Simulation summary

double perovskite barium gadolinium niobate [I4/m]
functional: r2SCAN
calculated minimum vertical gap between the valence and conduction bands: 3.45 eV

monoclinic La$_{2}$Y$_{4}$O$_{9}$ [C2/m]
functional: HSE06
calculated minimum vertical gap between the valence and conduction bands: 5.18 eV

Ruddlesden-Popper SrGd$_{2}$Al$_{2}$O$_{7}$
functional: r2SCAN
calculated minimum vertical gap between the valence and conduction bands: 4.32 eV

ilmenite-type lithium niobate [R$\bar{3}$]
functional: HSE06
calculated minimum vertical gap between the valence and conduction bands: 5.61 eV
crystallographic density D$_{x}$: 4.41 g/cc
experiment: LiNbO3 (R3c): smallest direct gap = 4.3 eV (single crystal, 298 K, direct transition), density = 4.6 g/cm³

monoclinic CdFeF$_{4}$ [P2/c]
functional: r2SCAN+U
calculated minimum vertical gap between the valence and conduction bands: 1.40 eV

NaBa4Sb3O12 [Im-3m]
functional: HSE06
calculated minimum vertical gap between the valence and conduction bands: 3.75 eV
crystallographic density D$_{x}$: 6.59 g/cc
E$_{hull}$ (compound itself excluded from the hull): -23 meV/atom
experiment: density = 6.65 g/cm³ (cubic)

tetragonal lanthanum copper oxytelluride [P4/nmm]
functional: HSE06
calculated minimum vertical gap between the valence and conduction bands: 2.21 eV
experiment: band gap = 2.31 eV (P4/nmm, 298 K, bulk)

orthorhombic ZrNbTe$_{2}$I$_{2}$ [Imm2]
functional: HSE06
calculated minimum vertical gap between the valence and conduction bands: 1.11 eV

orthorhombic thulium(III) telluride [Fddd]
functional: HSE06
remark: 4f levels left out
calculated minimum vertical gap between the valence and conduction bands: 1.10 eV

orthorhombic BaYCuSe$_{3}$ [Cmcm]
functional: HSE06
calculated minimum vertical gap between the valence and conduction bands: 2.12 eV
crystallographic density D$_{x}$: 5.61 g/cc
E$_{hull}$ (compound itself excluded from the hull): -56 meV/atom

rhombohedral BaSrPI [R$\bar{3}$m]
functional: r2SCAN
calculated minimum vertical gap between the valence and conduction bands: 1.77 eV

rhombohedral Rb$_{2}$Lu$_{3}$AsS$_{4}$ [R$\bar{3}$m]
functional: HSE06
calculated minimum vertical gap between the valence and conduction bands: 2.52 eV

monoclinic lead iodide [P2$_{1}$/c]
functional: HSE06
calculated minimum vertical gap between the valence and conduction bands: 2.88 eV
experiment: PbI2 (hexagonal, P-3m1): band gap = 2.32 eV (298 K)

trigonal TlLu(CO$_{3}$)$_{2}$ [P321]
functional: PBE0
calculated minimum vertical gap between the valence and conduction bands: 6.05 eV
crystallographic density D$_{x}$: 5.92 g/cc
E$_{hull}$ (compound itself excluded from the hull): 46 meV/atom

orthorhombic LaErSeS$_{2}$ [Pnma]
functional: PBE
remark: 4f levels left out
calculated minimum vertical gap between the valence and conduction bands: 2.08 eV

orthorhombic lithium manganese(III) oxide [Pmmn]
functional: r2SCAN
calculated minimum vertical gap between the valence and conduction bands: 1.63 eV

orthorhombic Cs$_{4}$CoSiO$_{6}$ [Amm2]
functional: r2SCAN+U
calculated minimum vertical gap between the valence and conduction bands: 1.55 eV

monoclinic AuSeBr [P2$_{1}$/m]
functional: HSE06+D3
calculated minimum vertical gap between the valence and conduction bands: 1.24 eV
crystallographic density D$_{x}$: 8.13 g/cc
E$_{hull}$ (compound itself excluded from the hull): 49 meV/atom

InNbO4 [P2/c]
functional: r2SCAN+rVV10
calculated minimum vertical gap between the valence and conduction bands: 3.90 eV

CsPaF6 [Cmme]
functional: HSE06
calculated minimum vertical gap between the valence and conduction bands: 6.27 eV

hexagonal thallium tetrathiophosphate [P6$_{3}$]
functional: HSE06
calculated minimum vertical gap between the valence and conduction bands: 2.92 eV
experiment: Tl3PS4 (Pnma): band gap = 2.0 eV (from S K emission and absorption edges, error 0.2 eV, X-ray emission and absorption)

monoclinic LiAgPdI$_{6}$ [C2]
functional: HSE06
calculated minimum vertical gap between the valence and conduction bands: 0.76 eV

monoclinic KSbS$_{2}$ [C2/c]
functional: HSE06
calculated minimum vertical gap between the valence and conduction bands: 2.37 eV
calculated fundamental gap including spin–orbit effects: 2.28 eV
crystallographic density D$_{x}$: 3.07 g/cc
E$_{hull}$ (compound itself excluded from the hull): -37 meV/atom
experiment: band gap = 1.67 eV (polycrystal, 300 K, database entry flagged as not calculated), density = 3.26 g/cm³ (monoclinic, X-ray density)

orthorhombic TaICl$_{3}$ [Immm]
functional: HSE06
calculated minimum vertical gap between the valence and conduction bands: 2.15 eV